Computed values

HSE06 gives HfZr3N4Se2 in Cm a volume of 15.1 Å³/atom. optPBE-vdW gives orthorhombic CrCuO2 in Cmcm (under uniaxial strain of -3% in the [100] direction) a volume of 10.9 Å³/atom. In the lab, unstrained CrCuO2 (R-3m) shows a volume of 10.91 Å³/atom (diffraction). PET-OMat-S+D3(BJ) (machine-learned potential) predicts that tetragonal AuRbC2 in P4/mmm has a volume of 26.3 Å³/atom. HSE06 predicts that orthorhombic Ru3CuNi2Pt2 in Fmmm has a volume of 13.0 Å³/atom.